Computed values

crystal & symmetry & case & functional & remark & average volume per atom [Å^3/atom] & measured \\
\hline
Rb2Na2MgZn3P4 & Fmm2, no. 42 & - & PET-OMAD-S (machine-learned potential) & - & 22.9 & - \\
Ca2PdAu & Fm-3m & -1% biaxial strain in the (110) plane & PET-OMat-S (machine-learned potential) & - & 23.1 & - \\
theta-Al2Cu & I4/mcm & - & EAM (force field) & - & 15.8 & volume = 14.96 Å³/atom (diffraction) \\
Na2TlPO4 & I-42m & - & MACE-MPA-0 (machine-learned potential) & - & 15.2 & - \\
ordered Si0.75Ge0.25 & C2/m, no. 12 & - & DFT-PBEsol & - & 20.6 & - \\
MgCN2 & R-3m & -1% uniaxial strain along [0001] & DFT (LDA) & - & 10.4 & - \\
SrRuNi & Imma, no. 74 & - & vdW-DF3-opt1 & - & 17.5 & - \\
SiP & R3m, no. 160 & - & r2SCAN+D3(BJ) & - & 20.3 & SiP (Cmc21): volume = 20.64 Å³/atom (293 K, diffraction) \\
FeCu2In4 & I4/mmm, no. 139 & - & r2SCAN+rVV10 & not the ground state & 18.0 & - \\
Nb2CrMn3 & P4/mmm, no. 123 & - & DFT-PBEsol & - & 12.9 & - \\
Bi2Te2Se & Immm & - & DFT-r2SCAN & - & 34.7 & - \\
Pb2IrO3 & Immm, no. 71 & - & vdW-DF-cx & - & 15.5 & - \\
YScV2O8 & I-4, no. 82 & +1.5% isotropic strain within the (001) plane & DFT-PBEsol & - & 11.1 & - \\
GaTlF6 & R-3 & - & DFT (LDA) & - & 12.4 & - \\
CuAlO2 & I-42d, no. 122 & - & MACE-MPA-0 (machine-learned potential) & - & 11.3 & CuAlO2 (R-3m): volume = 10.04 Å³/atom (diffraction) \\
CaBi & P63/mmc, no. 194 & -1.6% isotropic strain within the (0001) plane & DFT-PBEsol & - & 32.8 & - \\
NaSrSCl & R3m & - & DFT-r2SCAN & - & 26.1 & - \\
LiBa2TiO6 & Fm-3m, no. 225 & - & SOGGA & doubtful & 12.8 & - \\
Pb2ZnSSe2 & P-3m1, no. 164 & - & r2SCAN+rVV10 & - & 24.3 & - \\
diamond cubic Sn & - & - & mBEEF & - & 35.2 & volume = 34.19 Å³/atom (diffraction) \\
Ca2MgNi2 & Immm & - & DFT-r2SCAN & - & 20.9 & - \\
Ca2AlVO6 & Fm-3m, no. 225 & - & N12 & - & 10.1 & - \\
Sr2NbO4 & I4/mmm, no. 139 & at a pressure of 10 GPa & HISS & - & 13.5 & - \\
K2AuCuSe2 & C2/m, no. 12 & - & DFT (LDA) & - & 28.5 & - \\